Calculated properties

When Rb3TcO4 (space group I-42m) ([100] axis strained uniaxially by +1%) is calculated with DFT (r2SCAN), the strain energy is 0.298 meV atom⁻¹ and the σ (uniaxial, tension positive) is 0.496 GPa.
When La2LuScGa4 (space group P4/mmm) is calculated with PET-OMAD-S (machine-learned potential), the lowest zone-center optical phonon frequency (negative if imaginary) is 17.93 1/cm.
When HfS2 (space group P-3m1) (same cell size and shape as HfSe2) is calculated with hybrid DFT (HSE06), the calculated energy gap is 2.27 eV. When unstrained HfS2 (1T layered, P-3m1) is measured, the band gap is 2.0 eV.
We ran DFT-PBEsol on Sr2ScNbO6 (space group P4/mcc) and found that its volume per atom is 12.9 Å³/atom.